Computed values

HfZrN2 (space group P-6m2), +1.6% biaxial strain in the (0001) plane, other dimensions held / PET-OMat-S (machine-learned potential) / energy relative to the unstrained cell: 11.01 meV/atom / mean in-plane stress, positive in tension: 8.996 GPa
HfSSe (space group P3m1, #156), shear strain of +2.4% between the [11-20] and [1-100] directions / PBE+D3(BJ) / energy relative to the unstrained cell: 2.211 meV/atom / shear stress: 1.294 GPa
ordered Hf0.5Zr0.5GeO4 (space group I-4, #82) / SevenNet-0+D3(BJ) (machine-learned potential) / energy of formation: -2.68 eV/atom
ordered Hf0.25Zr0.75O2 (space group Amm2, #38), under uniaxial strain of +0.5% in the [100] direction / DFT-PBE / mean electron mass: 0.83 m_e
CuAl2 (space group P-3m1), on the lattice of NiAl2 / DFT (r2SCAN) / density of states within about 0.2 eV of the Fermi level: 0.225 states/eV per atom
NiRuSiV (space group I-4m2, #119), at 16 GPa / DFT-PBE / density of states within about 0.4 eV of the Fermi level: 0.993 states/eV per atom / spin polarisation near the Fermi level: -6.58 % / largest spin moment on one atom: 0.653 μB
simple cubic tin / DFT-PBE / volume: 29.4 Å³/atom; vs measured: Sn (I41/amd): volume = 27.06 Å³/atom (298 K, diffraction)
MnP-type chromium phosphide, +1.5% isotropic strain within the (001) plane / DFT-PBEsol / lattice constant a: 5.359 Å / lattice constant b: 3.062 Å / lattice constant c: 5.833 Å / density: 5.756 g/cm³ / mean distance to the nearest neighbour: 2.296 Å / shortest distance from P to its first shell of neighbours: 2.296 Å; vs measured: CrP (Pnma): a = 5.36, b = 3.11, c = 6.02 Å (on the paper's own axes); unstrained CrP (Pnma): density = 5.49 g/cm³ (theoretical density)
Hf3Se8Sn (space group P-3m1, #164) / PBE+D3(BJ) / volume: 24.6 Å³/atom
Mg2GeSiN4 (space group Pc), +1.5% shear strain between [100] and [010] / MACE-MPA-0 (machine-learned potential) / energy relative to the unstrained cell: 0.625 meV/atom / shear stress: 1.159 GPa
Mo2Ta2W (space group C2/m, #12), +0.5% isotropic strain within the (001) plane / DFT-PBEsol / volume: 16.3 Å³/atom
CInZr2 MAX phase / DFT-PBEsol / volume: 17.9 Å³/atom